Within LDA, the Ca-Mg-La compound CaMg2La (space group Fm-3m) is found to have an enthalpy of formation of -0.10 eV per atom.
Within GW (G0W0 from PBE), C2N2S (space group Pbca) is found to have a computed minimum direct band gap of 6.690 eV.
Within MACE-MPA-0 (machine-learned potential), tin bismuth lead oxide (SnBi2PbO6) (space group R3) (remark: without LO-TO splitting) is found to have a highest Γ-point phonon frequency of 560 1/cm.
HfTi3O8 (space group P422) (on the lattice of HfZr3O8) was studied in r2SCAN, where its computed minimum direct band gap equals 2.094 eV.
LaSb (lanthanum antimonide) (space group P4/mmm) was studied in PBEsol, where its mean atomic volume equals 29.0 A^3/atom. When LaSb (Fm-3m) is measured, the volume is 33.93 Å³/atom (diffraction).
Within r²SCAN+rVV10, MgLa2ZrO6 (space group R-3) (+1.5% biaxial strain in the (0001) plane) is found to have a hole effective mass (harmonic mean over directions) of 1.126 m0, a total energy per atom referenced to zero strain of 6.128 meV per atom and an avg. in-plane stress (+ = tension) of 5.200 GPa.
Within PET-OMAD-S (machine-learned potential), barium calcium mercury arsenide (BaCaHg2As2) (space group P-3m1) is found to have a lowest zone-centre optic mode frequency (negative when imaginary) of 41.62 1/cm.
calcium niobium tin germanide (Ca2Nb2SnGe) (space group Cmcm) was studied in r²SCAN+SOC, where its density of states N(E) averaged over approximately E_F ± 0.4 eV equals 0.611 states/eV per atom.
Hf3S4SeTe (space group P3m1) (+1.6% biaxial strain in the (0001) plane) was studied in LAK, where its density of states N(E) averaged over approximately E_F ± 0.2 eV equals 0.194 states/eV per atom.
Within vdW-DF-C09, RbK2Tl3I6 (space group C2/m) (remark: doubtful: it includes the strain energy of another functional's geometry) is found to have an enthalpy of formation of -1.45 eV per atom.
B2 TiPt (space group Pm-3m) was studied in HSE06 (remark: doubtful: it includes the strain energy of another functional's geometry), where its enthalpy of formation equals -0.86 eV per atom.
the Ca-Pd-Pt-Al compound Ca2PdPt5Al4 (space group Cmmm) was studied in HSE06 (remark: doubtful), where its density of states N(E) averaged over approximately E_F ± 0.4 eV equals 0.209 states/eV per atom.